First-principles data

## In$_{3}$Pt$_{2}$, (0001)-oriented film, thickness ~11 Å, Zn replacing the outermost In atoms
HSE06 results
computed band gap E$_{g}$: 0.0 eV

## Ir$_{4}$Mn (I4/m, #87), (110)-oriented surface, thickness t = 8.5 Å
HISS results
remark: not the ground state
computed band gap E$_{g}$: 0.0 eV

## F$_{7}$In$_{3}$Se (P3m1, #156)
HSE06+D3(BJ) results
computed band gap E$_{g}$: 3.7 eV

## Fe6Co2N (I4/mmm), (101) surface, 8.2 Å film
PBEsol+DMFT results
computed band gap E$_{g}$: 0.0 eV

## HfNTiZn (Cmcm, #63)
PBEsol results
computed band gap E$_{g}$: 0.0 eV

## O$_{4}$TaTi (P2$_{1}$/c, #14)
mTASK results
computed band gap E$_{g}$: 0.6 eV

## Si$_{3}$Ti$_{2}$V (Amm2, #38), (010)-oriented surface, thickness t = 5.6 Å
BLYP results
computed band gap E$_{g}$: 0.0 eV

## OTa (Pm-3m, #221)
HSE06 results
computed band gap E$_{g}$: 0.0 eV

## CuHfIrSc (F-43m, #216), (110)-oriented surface, thickness t = 4.5 Å
vdW-DF-cx results
computed band gap E$_{g}$: 0.0 eV

## S$_{3}$Ta$_{2}$, (110)-oriented film, thickness ~11 Å, V replacing the outermost Ta atoms
HSE06 results
computed band gap E$_{g}$: 0.2 eV

## AsLaSSr (R3m, #160), (11-20)-oriented surface, thickness t = 6.5 Å
SCAN results
computed band gap E$_{g}$: 0.6 eV

## ordered InTe$_{0.5}$Se$_{0.5}$ (P6$_{3}$mc, #186), freestanding sheet, thickness of 2 layers
HSE06+D3 results
computed band gap E$_{g}$: 1.5 eV

## GdCd3 (P63/mmc), (0001) surface, 7.4 Å film
r2SCAN results
computed band gap E$_{g}$: 0.0 eV

## Ir4Pt5 (I4/mmm), (100) surface, 4.1 Å film
PBEsol results
computed band gap E$_{g}$: 0.0 eV

## CaNi$_{2}$ (P6$_{3}$/mmc, #194), (10-10)-oriented surface, thickness t = 13.0 Å
HSE03 results
computed band gap E$_{g}$: 0.0 eV
experiment: bulk CaNi2 (Fd-3m): band gap = 0 eV (a metal, no gap)

## AsO$_{6}$PbV (P312, #149), (11-20)-oriented surface, thickness t = 10.0 Å
HISS+SOC results
computed band gap E$_{g}$: 3.4 eV

## CuPt$_{2}$, (0001)-oriented film, thickness: approx. 13 Å
HSE12 results
computed band gap E$_{g}$: 0.0 eV

## Al$_{5}$BaZn$_{2}$ (Immm, #71), (100)-oriented surface, thickness t = 6.3 Å
HSE06 results
computed band gap E$_{g}$: 0.0 eV

## AsMg$_{2}$Ni$_{10}$P$_{3}$ (C2, #5)
HSE06 results
computed band gap E$_{g}$: 0.0 eV

## ordered Cs$_{0.4}$Li$_{0.6}$At (C2/m, #12), (010)-oriented surface, thickness t = 9.6 Å
PBEsol results
computed band gap E$_{g}$: 3.0 eV

## Ga2Al3PAs4 (R3m), (11-20) surface, 6.0 Å film
HSE06 results
computed band gap E$_{g}$: 1.0 eV

## In$_{2}$PdSc (C2/m, #12), (110)-oriented surface, thickness t = 4.5 Å
HSE12 results
computed band gap E$_{g}$: 0.0 eV

## GeSe$_{4}$Zn$_{2}$ (I-42d, #122)
optPBE-vdW results
computed band gap E$_{g}$: 0.6 eV

## OTl$_{2}$ (R-3m, #166)
LDA results
computed band gap E$_{g}$: 0.2 eV